DFT results

formula & symmetry & method & average volume per atom [Å^3/atom] & measured \\
\hline
Ca$_3$HgO$_4$ & R$\bar{3}$ & r2SCAN meta-GGA & 13.9 & - \\
MnSO4 & Cmcm & r2SCAN+U & 12.1 & volume = 12.09 Å³/atom (diffraction) \\
SrGa$_2$TiN$_4$ & P3$_1$21 & r2SCAN meta-GGA & 13.2 & - \\
KTe2 & Pmma & r2SCAN+rVV10 & 37.9 & - \\
Ag$_2$ZnSiTe$_4$ & I$\bar{4}$ & HSE06+D3 & 28.4 & - \\
ScAsSe & P4/nmm & DFT (PBEsol) & 18.9 & - \\
BaGeO$_2$ & Pnma & r2SCAN+rVV10 & 19.4 & - \\
Tb$_3$Al & Pm$\bar{3}$m & r2SCAN meta-GGA & 26.9 & - \\
AlGeO3 & P-31m & r2SCAN meta-GGA & 11.7 & - \\
YCo$_2$In & Fm$\bar{3}$m & r2SCAN meta-GGA & 17.5 & - \\
Tm$_2$BeB$_3$C$_2$ & Pmc2$_1$ & r2SCAN meta-GGA & 10.7 & - \\
Cu$_3$OF$_4$ & C2/c & HSE06 hybrid DFT & 11.6 & - \\
Zn$_2$TeS & I$\bar{4}$2d & r2SCAN meta-GGA & 23.7 & - \\
CmVO4 & P21/c & r2SCAN+U & 13.2 & - \\
Pd$_2$Pt & Immm & optB86b-vdW & 15.0 & - \\
WSi$_2$O$_7$ & Pa$\bar{3}$ & r2SCAN meta-GGA & 14.2 & - \\